DFT results

Crystal & Symmetry & Theory & Result & experiment \\
\hline
Ta$_{4}$CoIr$_{3}$Ge$_{4}$ & Pm, No. 6 & PET-OMat-S (machine-learned potential) & G$_{VRH}$ 80.84 GPa; E$_{Hill}$ 216.5 GPa; frequency of the highest optical mode at Γ in the computed cell 282.9 cm⁻¹; ΔH$_{mix}$ relative to TaCoGe (Pnma) and TaIrGe (Pnma) 1.395 meV per atom; Poisson's ratio (Hill) 0.339; polycrystalline longitudinal sound velocity 4.733 km/s & - \\
Pb$_{4}$SnSe$_{4}$Te & Cm, No. 8 & PET-OMat-S (machine-learned potential) & G$_{VRH}$ 20.57 GPa; E$_{Hill}$ 52.45 GPa; Poisson's ratio (Hill) 0.275; polycrystalline longitudinal sound velocity 2.966 km/s; S-wave velocity of the polycrystalline material 1.651 km/s; Debye characteristic temperature from elastic data 175.0 K & Pb0.8Sn0.2Se0.8Te0.2 (alloy, Fm-3m): Debye temperature 189.3 K (from elastic constants, from measured sound speeds) \\
Au$_{3}$TaSe$_{3}$S & R3m, No. 160 & HSE06 & G$_{VRH}$ 17.45 GPa; E$_{Hill}$ 44.29 GPa; ΔH$_{mix}$ relative to Au$_{3}$TaSe$_{4}$ (P$\bar{4}$3m) and Au$_{3}$TaS$_{4}$ (P$\bar{4}$3m) -2.878 meV per atom; Poisson's ratio (Hill) 0.269; polycrystalline longitudinal sound velocity 2.675 km/s; S-wave velocity of the polycrystalline material 1.503 km/s & - \\
SrSb$_{2}$O$_{6}$ & C2/m, No. 12 & r²SCAN & G$_{VRH}$ 48.72 GPa; E$_{Hill}$ 124.3 GPa; Poisson's ratio (Hill) 0.276; polycrystalline longitudinal sound velocity 5.482 km/s; S-wave velocity of the polycrystalline material 3.050 km/s; Debye characteristic temperature from elastic data 409.6 K & - \\